Computed values

Calculations on clinocervantite (SbO₂) with r²SCAN yield a volumetric mass density of 6.61 g cm⁻³, an energy above the convex hull of competing phases of -85 meV/atom and a cohesive energy of 4.24 eV atom⁻¹. As measured, SbO2 (phase not stated) has a density of 6.64 g/cm³ (artificial, from specific gravity) and a cohesive energy of 4.1853 eV per atom (0 K).

With HSE, we obtain for triclinic Y₆PdBr₁₀ (space group P1̄) a calculated direct gap E_g^dir of 0.86 eV.

With r2SCAN+rVV10, we obtain for BiF5 (space group I4/m) a static dielectric constant κ of 7.2.

Calculations on monoclinic Pb₂SnF₆ (space group P2₁/m) with r2SCAN+rVV10 yield a magnetization M of 0.00 μB/atom.

With r²SCAN, we obtain for danburite (CaSi₂B₂O₈) a volume of 10.5 Å³/atom. When CaSi2B2O8 (Pnma) is measured, the volume is 10.46 Å³/atom (diffraction).

With r²SCAN, we obtain for hexagonal ScTcC₂ (space group P6₃/mmc) a magnetization M of 0.00 μB/atom.

Calculations on orthorhombic ScIrH₃ (space group Cmcm) with GGA-PBEsol yield a volume of 8.6 Å³/atom.

With GGA-PBEsol, we obtain for ScRhSb (space group F-43m) an Allen–Dynes logarithmic average frequency of 16.4 meV, a clean-limit London penetration depth of 55 nm, a clean-limit coherence length of 711 nm and a λ⟨ω²⟩ of 151 meV².

Calculations on orthorhombic Al₄As₂O₉ (space group Pbam) with r2SCAN+rVV10 yield a volumetric mass density of 3.99 g cm⁻³, an energy above the convex hull of competing phases of -2 meV/atom and a cohesive energy of 5.80 eV atom⁻¹.

Calculations on trigonal CsTlSO₄ (space group P3̄m1) with r2SCAN+rVV10 yield a volume of 18.5 Å³/atom.

With r²SCAN, we obtain for cubic Li₂PdGe (space group F4̄3m) a 300 K resistivity of 8-nm-wide square nanowires calculated with the r²SCAN functional of 20.9 μΩ-cm.

Calculations on SrBiI (space group P4/nmm) (wavelength: 633, thickness: 10) with PBEsol, from the optical spectrum yield a free-carrier plasma frequency ω_p of 5.09 eV.

Calculations on cubic Ca₂ScSbO₆ (space group Fm3̄m) with r²SCAN yield an ε_∞ of 3.84.

Calculations on CaNb2O6 (space group P-3) with r²SCAN yield a volume of 13.3 Å³/atom. When CaNb2O6 (Pbcn) is measured, the volume is 12.41 Å³/atom (diffraction).

Calculations on orthorhombic ScAlGe (space group Cmcm) with GGA-PBEsol yield a magnetization M of 0.00 μB/atom.

Calculations on tetragonal Sc₃BN (space group I4mm) with r²SCAN yield a volumetric mass density of 3.39 g cm⁻³, an energy above the convex hull of competing phases of 334 meV/atom, a cohesive energy of 5.43 eV atom⁻¹ and a DOS at the Fermi level of 0.61 per eV per atom.